WC predicts that Fe7Co (Im-3m) (+2% (001) biaxial strain) has a net magnetic moment μ of 2.29 μB/atom.
PBE+U predicts that K2MnSi2O6 (C222_1) has a formation energy from the elements of -2.77 eV/atom.
SevenNet-0 (machine-learned potential) gives RuNiGe4 (R-3m) (+3% (11-20) biaxial strain) a strain-induced change in total energy of 6.371 meV per atom and a mean in-plane stress (negative in compression) of 1.762 GPa.
revPBE gives hcp Ta an electronic DOS in a window of about ±0.2 eV centered on the Fermi energy of 1.238 states/eV per atom and a mean Fermi speed of 4.990 10⁵ m/s.
MACE-MPA-0 (machine-learned potential) predicts that Ca2ZrHfO6 (R3m) has a wavenumber of the lowest-lying optical phonon at the Brillouin zone centre (negative if imaginary) of -199.5 cm-1.
PBEsol gives an isolated sheet of WMoTe4 (+2% in-plane biaxial strain) a work function φ of 4.58 eV.
PBEsol predicts that NbC (P6_3/mmc) has a volume per atom of 12.9 Å³ per atom. As measured, NbC (Fm-3m) has a volume of 11.16 Å³/atom (diffraction).
HSE06 gives an isolated sheet of Al2TeSe (at the lattice parameters of Ga2TeSe) a calculated minimum direct band gap of 2.693 eV.